Crystal	Space group	Functional	Volume [Å³ per atom]	lab value
CaRbAs	P4/nmm, no. 129	DFT-r2SCAN	35.0	-
Co2BaGe2	I4/mmm, no. 139	DFT-r2SCAN	19.6	-
AlNiCoSc	F-43m, no. 216	DFT-r2SCAN	13.6	-
Zn5Li6O8	P1, no. 1	DFT-r2SCAN	10.3	-
CsSiBr3	R3m, no. 160	DFT-r2SCAN	36.4	-
BeLiN	P21/c, no. 14	r2SCAN+rVV10	8.3	volume 8.58 Å³/atom (diffraction)
ZrScSi2	Amm2, no. 38	DFT-r2SCAN	17.8	-
Be3H4F2	C2	DFT-HSE06	9.2	-
LiKGeF6	P-31c, no. 163	HSEsol	14.2	-
BiBe2Ni4Te	P4/nmm, no. 129	r2SCAN+rVV10	14.8	-
Cu2BaSe2	I4/mcm, no. 140	r2SCAN+rVV10	24.3	Cu2BaSe2 (Pnma): volume 21.78 Å³/atom (diffraction)
AlFeK2O4	Pc, no. 7	DFT-PBE	15.9	-